[DFT (LDA)] BiLaO6Ti (P312, No. 149), on the lattice of LaZrBiO6: calculated smallest direct gap = 1.764 eV
[DFT-r2SCAN] GeSn2 (P3m1): average DOS within approximately ±0.4 eV of the Fermi level = 0.114 states/eV per atom
[r²SCAN+D3(BJ)] AlCl2GaO2 (Pmm2, No. 25): lowest q = 0 optical phonon frequency ν_opt (minus sign if imaginary) = 115.2 1/cm
[DFT-HSE06] BeSeO4 (beryllium selenate) (I-4, No. 82): calculated smallest direct gap = 6.886 eV
[DFT-r2SCAN] AgSr2 (Pnnm, No. 58), at 1 GPa: volume = 41.5 Å^3/atom
[DFT-HSE06] CaCu2Se4Si (I-42m, No. 121), on the lattice of CaCu2SiS4 (remark: without LO-TO splitting): maximum zone-center phonon frequency (no LO-TO splitting) = 492 1/cm
[DFT-r2SCAN] CdMg4Rh (P4/mmm, No. 123): E_f = -0.24 eV per atom
[DFT-HSE06] Ag2CuSiTe4 (I-42m), +3% uniaxial strain along [001]: volume = 29.0 Å^3/atom
[SevenNet-0 (machine-learned potential)] YSi2 (P6/mmm), +1.2% uniaxial strain along [1-100] (remark: without LO-TO splitting): maximum zone-center phonon frequency (no LO-TO splitting) = 324 1/cm
[r²SCAN+rVV10] Hf2OZr2 (P-3m1, No. 164): volume = 18.6 Å^3/atom
[DFT-r2SCAN] Pb6SSe5 (C2/m, No. 12) (remark: doubtful): me* = 0.15 mₑ
[PET-OMAD-S (machine-learned potential)] Ruddlesden-Popper strontium orthotitanate, +0.5% biaxial strain in the (110) plane: lowest q = 0 optical phonon frequency ν_opt (minus sign if imaginary) = 110.2 1/cm, average lattice thermal conductivity at 300 K = 4.851 W/m-K, phonon thermal conductivity perpendicular to the c-axis at 300 K = 5.566 W/m-K, lattice thermal conductivity in the c direction at 300 K = 3.421 W/m-K, κl,avg (300 K, no isotope scattering) = 4.864 W/m-K [experiment: Sr2TiO4 (I4/mmm): thermal conductivity = 2.9 W/(m K) (film, 200 nm, along c, 295 K, time-domain thermoreflectance)]
[DFT-PBEsol] LaPdHgGa2 (I-4m2): bulk modulus = 94 GPa
[HSE12] Ga2O5Zn2 (R3m, No. 160): calculated smallest direct gap = 3.576 eV, mh* (harmonic average over directions) = 1.377 mₑ
[WC] Ag2ZnGeS3Te (Cm): volume = 22.7 Å^3/atom
[optB86b-vdW] wurtzite cadmium sulphide (P63mc, No. 186), -0.75% uniaxial strain along [1-100] (remark: without LO-TO splitting): maximum zone-center phonon frequency (no LO-TO splitting) = 291 1/cm [experiment: CdS (F-43m): highest zone-centre phonon = 246 cm⁻¹ (film, 4.1 nm, 100 K, in situ resonant Raman)]
[DFT-HSE06] CaZn3Se4 (R3m): calculated smallest direct gap = 2.285 eV
[DFT-PBEsol] Br2ILi (R-3m, No. 166): volume = 30.3 Å^3/atom
[PBEsol+DMFT] Hf4RhZn (P4/mmm, No. 123): largest persistent d-electron local moment in the paramagnet = 0.064 Bohr magnetons, max. instantaneous d moment = 1.219 Bohr magnetons, quasiparticle mass renormalization = 1.024
[DFT-PBEsol] ordered In0.4Al0.6Sb (R3m, No. 160): unit-cell parameter a = 4.454 Å, c = 54.57 Å, crystal density = 4.886 g/cm³, average nearest-neighbour interatomic distance = 2.692 Å
[r²SCAN+rVV10] YMgLaAg (F-43m): volume = 27.3 Å^3/atom
[DFT-r2SCAN] Ge3S2Te (P-3m1, No. 164) (remark: doubtful: the gap is so narrow that the bands may be inverted): mh* (harmonic average over directions) = 0.029 mₑ
[DFT (LDA)] Nb2Ru (C2/m, No. 12): average DOS within approximately ±0.4 eV of the Fermi level = 0.890 states/eV per atom
[r²SCAN+rVV10] orthorhombic nickel germanide, -1.5% uniaxial strain along [010]: average DOS within approximately ±0.2 eV of the Fermi level = 0.300 states/eV per atom, σ (uniaxial, tension positive) = -1.067 GPa